DFT results

According to PBE, a (10-10)-oriented ordered Na0.75Li0.25I surface (R-3m) (6.5 Å film) has an electron affinity χ of 2.46 eV.
According to LDA, Sn2Ge2Se3Te (Pm) has a heat of formation of -0.26 eV atom⁻¹.
According to PBE, γ-CuCl has a volume of 19.9 A^3/atom. When it is measured, the volume is 19.90 Å³/atom (diffraction).
At the r²SCAN level, Sb substituting for Te (Sb_Te) (site 4 of 6) in ordered Mg0.5Cd0.5Te (P3m1) (1 in 18) shows a unit-cell edge length a of 4.589 Å, a c-axis lattice parameter of 22.69 Å, an average distance from the dopant site to its 4 nearest neighbors of 2.793 Å and a ΔV_atom/V_atom of -0.056 %.
At the PBE level, S substituting for Br (S_Br) in LiBr (I4/mmm) (under +2% of biaxial strain in the (001) plane, 1 in 16) shows a unit-cell edge length a of 3.973 Å, a c-axis lattice parameter of 5.434 Å, an average distance from the dopant site to its 6 nearest neighbors of 2.666 Å and a ΔV_atom/V_atom of 0.109 %.
According to revPBE, LaYAl2O6 (R32) has a heat of formation of -3.06 eV atom⁻¹.
According to PBEsol, an ultrathin sheet of YCl (R-3m) (3 layers) has an E_vac − EF of 4.82 eV.
According to HSE06, a (100)-oriented slab of KMgBi (about 7 Å thick (on the ordered crystal's own axes)) has a calculated Eg^dir of 0.833 eV.
At the LDA level, a (11-20) film of Ga2PSb (about 8 Å thick ({110} on the underlying cubic axes), with As for the outermost Sb) shows an electron affinity χ of 4.34 eV.
At the MACE-MPA-0 (machine-learned potential) level, a neutral interstitial H atom (H_i) in HfSnSi2O8 (Cmm2) (24-atom cell, from the pure elements) shows a defect formation enthalpy ΔHf of 0.00 eV.
At the LDA level, As substituting for S (As_S) (site 2 of 2) in ordered CdS0.5Se0.5 (P3m1) (25% As) (remark: doubtful) shows a total magnetic moment per cell of 0.155 μB and a maximum atom-resolved spin moment of 0.095 μB.
According to PBEsol, a (001)-oriented S surface (Pm-3m) (20.3 Å film) (remark: doubtful: the cells may differ in a second way, such as a distortion that only some of them made, so their differences needn't come from the stated change) has a surface energy γ of 0.12 J m⁻².
According to PBE+D3(BJ), a (100)-oriented Mg3SSeTe surface (Imm2) (4.3 Å film) (remark: doubtful: it includes the strain energy of another functional's geometry) has a surface energy γ of 0.57 J m⁻².
At the r²SCAN+D3(BJ) level, Sn substituting for Al (next to 4 As) in Al3PAs2 (I-4m2) (1 in 15) shows a calculated largest gap near EF of 1.755 eV and a calculated ε(lowest unoccupied) − ε(highest occupied) of 0.000 eV.
According to r²SCAN, a (101)-oriented Hf2Ga surface (I4/mcm) (10.4 Å film) has a D(E) averaged from about 0.2 eV below to about 0.2 eV above EF of 0.842 states/eV per atom.
At the PBE level, a (11-20)-oriented ordered Ga0.5Al0.5N surface (P3m1) (4.8 Å film) shows a surface energy γ of 2.01 J m⁻².
At the r²SCAN level, a neutral O interstitial in Gd2O3 (Ia-3) (40-atom cell, Gd-rich) (remark: doubtful: it includes the strain energy of another functional's geometry) shows a defect formation enthalpy ΔHf of 7.42 eV.
According to rVV10, a sheet of orthorhombic GeS (Pnma) (2 layers) has an electron affinity χ of 3.55 eV. Measurements on GeS (Pnma) find an electron affinity of 4.11 eV (photoemission ionisation energy minus band gap).
According to PBE, a (010)-oriented PtNi2Al3 surface (Cmmm) (6.2 Å film) has a calculated band-gap energy of 0.00 eV.
According to LDA, a (100)-oriented ScGaO3 surface (C2/m) (18.8 Å film) (remark: doubtful: it includes the strain energy of another functional's geometry) has a surface energy γ of 0.79 J m⁻².
According to r²SCAN, the (110) surface of zinc-blende ZnS (F-43m) (5.7 Å film) has a mean nearest-neighbour distance of 2.275 Å, a z_max − z_min of the slab's atomic positions of 4.040 Å and a shortest interatomic distance d_min of 2.252 Å.
According to PBEsol, a (100)-oriented MnP-type WP surface (8.5 Å film) has a mean nearest-neighbour distance of 2.435 Å, a z_max − z_min of the slab's atomic positions of 7.415 Å and a shortest interatomic distance d_min of 2.403 Å.
At the PBE+D3(BJ) level, a sheet of Sb4S3SeTe2 (Pm) (2 layers) (remark: doubtful) shows an ionization potential (IP) of 4.88 eV.
According to PBEsol, Ti2AlGaO6 (R3) has a D(E) averaged from about 0.4 eV below to about 0.4 eV above EF of 0.506 states/eV per atom, a spin polarization around the Fermi energy of 93.01 %, a highest Gamma-point phonon wavenumber of the calculated cell of 621.5 cm^-1, a maximum atom-resolved spin moment of 0.675 μB and an enthalpy of mixing ΔH_mix from the R3c end members TiAlO3 and TiGaO3 of 3.148 meV atom⁻¹.
At the rVV10 level, ZrMo3Te8 (Pm) shows a Mo–neighbour distance averaged over the 8 closest atoms of 2.867 Å.
According to r²SCAN+D3(BJ), B2SbAs (P-4m2) has a bulk modulus of 123 GPa.
According to MACE-MPA-0 (machine-learned potential), Cs2MnS2 (Ibam) has a volume of 34.2 A^3/atom. Experimentally, it has a volume of 33.54 Å³/atom (diffraction).
According to PBEsol, a (001)-oriented slab of HfSi2 (about 9 Å thick, with Ta for the outermost Hf) has a mean nearest-neighbour distance of 2.512 Å, a geometric thickness (center to center of the outermost atoms) of 7.593 Å and a first-neighbor distance from a substitutional site to the film's host atoms of 2.532 Å.
According to PBE+D3(BJ), a neutral P-on-Ga antisite (site 1 of 2) in In2Ga2AlP5 (Cm) (30-atom cell, from the pure elements) (remark: doubtful: it includes the strain energy of another functional's geometry) has a defect formation enthalpy ΔHf of 2.59 eV.
At the HSE06@PBE level, the (111) surface of Cs2TeCl6 (Fm-3m) (11.6 Å film) shows an electron affinity χ of 3.16 eV.
At the PBEsol level, Se substituting for P (Se_P) in PbSnPCl (R3m) (1 in 7) shows a unit-cell edge length a of 4.144 Å, a c-axis lattice parameter of 21.38 Å, an average distance from the dopant site to its 6 nearest neighbors of 2.990 Å and a ΔV_atom/V_atom of 1.361 %.
According to r²SCAN, neutral interstitial Pb (Pb_i) in Ag5SnPbO6 (P312) (26-atom cell) has a D(E) averaged from about 0.4 eV below to about 0.4 eV above EF of 0.117 states/eV per atom.